{"formula": "A15 Mo3Al", "sg": "Pm-3n", "xc": "r2SCAN+D3", "V/N [Å³/atom]": 15}
{"formula": "Pb7Bi4Se13", "sg": "C2/m", "xc": "DFT-PBEsol", "V/N [Å³/atom]": 29, "measured": "volume = 28.43 Å³/atom (100 K, diffraction)"}
{"formula": "γ-germanium nitride", "sg": "Fd-3m, #227", "xc": "vdW-DF2", "V/N [Å³/atom]": 11}
{"formula": "monoclinic Ba2ZnV2O8", "sg": "P2_1/c, #14", "xc": "rVV10", "V/N [Å³/atom]": 15, "measured": "volume = 15.12 Å³/atom (diffraction)"}
{"formula": "RbBi2", "sg": "Fd-3m", "xc": "revTPSS", "V/N [Å³/atom]": 36}
{"formula": "tetragonal potassium azide", "xc": "revPBE", "V/N [Å³/atom]": 19, "measured": "volume = 16.62 Å³/atom (diffraction)"}
{"formula": "AuCu3-type YbIn3", "xc": "r2SCANh", "V/N [Å³/atom]": 25, "measured": "volume = 24.60 Å³/atom (diffraction)"}
{"formula": "monoclinic K3Nb2AsSe11", "sg": "Cc, #9", "xc": "DFT (LDA)", "V/N [Å³/atom]": 25, "measured": "volume = 27.76 Å³/atom (diffraction)"}